First-principles data

Cu1 F6 Fe1 (R-3, No. 148) | r²SCAN+U | heat of formation -2.16 eV per atom
Mn1 Nb1 O6 Sb1 (P-42_1m, No. 113) | r²SCAN+U | max. atomic moment 4.19 μB | spontaneous magnetization 0.00 T | magnetic energy difference ΔE = E_other − EFM (lowest-energy other order) -3 meV per magnetic atom
Cs2 Hg1 O2 (I4/mmm, No. 139) | PBE | mean atomic volume 30.0 A^3/atom [expt.: volume 27.46 Å³/atom (diffraction)]
Br8 H6 N2 Si4 (P1, No. 1), no spin | r²SCAN+D4 | crystallographic density Dx 2.57 g/cm^3
Cl8 Fe1 Os1 (Cmcm, No. 63) | r²SCAN with spin-orbit coupling, self-consistent | magnetic anisotropy energy density K calculated self-consistently with r²SCAN 1.14 MJ/m³ | self-consistent r2SCAN magnetic anisotropy energy per magnetic atom 0.912 meV
WO2 (tungsten(IV) oxide) (P4_2/mnm, No. 136) | r²SCAN+U | mean atomic volume 11.7 A^3/atom [expt.: WO2 (P21/c): volume 11.09 Å³/atom (diffraction)]
LiNiVO4 (lithium nickel vanadate) (P4_122, No. 91) | r²SCAN+U (remark: the magnetic order is undecided) | magnetization M 0.00 μ_B/atom
As1 Lu1 O3 (P2_1/m, No. 11) | HSE06 | computed band gap 3.73 eV
Cs1 O6 Sb1 Te1 (Imma, No. 74) | PBE | heat of formation -1.31 eV per atom
Ag1 Bi2 K5 (R-3m, No. 166) | r²SCAN+rVV10 | mean atomic volume 38.1 A^3/atom
CsAu (caesium auride) (P6_3/mmc, No. 194) | r2SCAN | mean atomic volume 40.0 A^3/atom [expt.: CsAu (Pm-3m): volume 38.60 Å³/atom (293 K, diffraction)]
B2 Fe1 O6 V1 (R-3, No. 148) | PBE | max. atomic moment 3.67 μB | spontaneous magnetization 0.38 T | absolute spin polarisation at the Fermi level 100 %
K1 Sb1 Te2 (R-3m, No. 166) | r2SCAN | mean atomic volume 35.9 A^3/atom
K2 Se3 Zr1 (C2/m, No. 12) | PBE | computed min. direct gap 1.85 eV
Ba2 Ca2 O1 Sb2 (I4/mmm, No. 139) | r²SCAN+rVV10 | mean atomic volume 30.0 A^3/atom
Sb2 Si1 Zn1 (I-42d, No. 122) | HSE06 | mean atomic volume 27.6 A^3/atom
Sc5Ga3 (Pbam) | r2SCAN | heat of formation -0.56 eV per atom [expt.: Sc5Ga3 (P63/mcm): formation enthalpy -475 kJ/mol (give or take 0.021, by high-temperature direct synthesis calorimetry)]
Cs14Cu11O13 (C2) | r²SCANh | Eg (r2SCANh) 1.76 eV | Eg,dir − Eg (r2SCANh) 0.01 eV
Al2 La1 Ni1 (Cmcm, No. 63), compare: elements | RPBE | RPBE band gap 0.00 eV
KPO3 (potassium metaphosphate) (R3m, No. 160) | DD-r²SCANH | computed band gap 9.67 eV
Co1 Fe1 O3 (C2/m, No. 12) | r²SCAN+U | crystallographic density Dx 5.01 g/cm^3 | energy above the convex hull of competing phases 76 meV atom⁻¹
Pd1 Zn1 (P2_13, No. 198), no spin | r2SCAN | G-modulus 22 GPa | Young's modulus 64 GPa
Cs2 F6 Ge1 Xe1 (I4/mmm, No. 139) | DD-RSH-CAM with spin-orbit coupling | computed band gap 10.29 eV
CaZrF6 (calcium zirconium hexafluoride) (Cmme, No. 67) | r2SCAN | magnetization M 0.00 μ_B/atom
LiFePO4 (lithium ferrophosphate) (Cmcm, No. 63) | r²SCAN+U | computed Eg (Li fully extracted) 2.32 eV
At4 Cl1 Cs5 (Amm2, No. 38), no spin | r²SCAN+rVV10 | heat of formation -1.73 eV per atom
Cs2NiAs2 (Cmcm) | PBE | crystallographic density Dx 4.71 g/cm^3 | energy above the convex hull of competing phases -29 meV atom⁻¹ | cohesion energy 2.85 eV per atom
SnS2O7 (C2) | PBE | computed min. direct gap 4.49 eV
K2PtF6 (potassium hexafluoroplatinate) (P-3m1, No. 164) | r²SCAN+rVV10 | bulk modulus B 39 GPa
B1 Ge1 Li1 O4 (I-4, No. 82) | r2SCAN | crystallographic density Dx 3.67 g/cm^3 | energy above the convex hull of competing phases -16 meV atom⁻¹ | cohesion energy 5.55 eV per atom
H6 Ra1 V2 (Fd-3m, No. 227) | r2SCAN | crystallographic density Dx 5.49 g/cm^3 | energy above the convex hull of competing phases -6 meV atom⁻¹ | cohesion energy 3.17 eV per atom
S2 Sc2 Se1 (Fddd, No. 70) | r²SCAN+rVV10 | heat of formation -2.13 eV per atom